Simulation summary

KNaI2Cl4 (P-1)
functional: DFT-r2SCAN
atomic volume: 34 Å3/atom

In3B2P2Sb3 (R3m)
functional: PET-OMAD-S (machine-learned potential)
E_f: 0.4 eV atom⁻¹

Hf₂Rh₆C (Fm3̄m)
functional: MACE-MPA-0 (machine-learned potential)
Voigt–Reuss–Hill shear modulus: 107.3 GPa
Young's modulus (Voigt–Reuss–Hill average): 279.6 GPa
C11: 356.7 GPa
C12: 177.5 GPa
C44: 121.0 GPa
Voigt-Reuss-Hill Poisson ratio ν_VRH: 0.303

cubic inverse perovskite Ca₃GeO, ε_[001] = +0.75%, uniaxial
functional: SCAN0
calculated lowest direct band-gap energy E_dir: 1.330 eV
energy difference ΔE with respect to the unstrained lattice: 0.413 meV atom⁻¹
σ (uniaxial, tension positive): 0.886 GPa
experiment: Ca3GeO (Imma): optical gap 0.8 eV (from a Tauc plot for a direct gap, at room temperature, by diffuse reflectance, on a pressed powder)